First-principles data

orthorhombic KOH·H2O in Cmc2_1; r2SCAN+rVV10; average volume per atom 10.2 Å3/atom
hexagonal Pd6ZnSi2 in P-62m; r²SCAN; average volume per atom 14.4 Å3/atom
cubic YThFe4 in F-43m; r²SCAN; average volume per atom 16.9 Å3/atom
orthorhombic Na2BeF4 in Fddd; r²SCAN; average volume per atom 11.8 Å3/atom; vs experiment: Na2BeF4 (P21/c): volume = 12.51 Å³/atom (diffraction)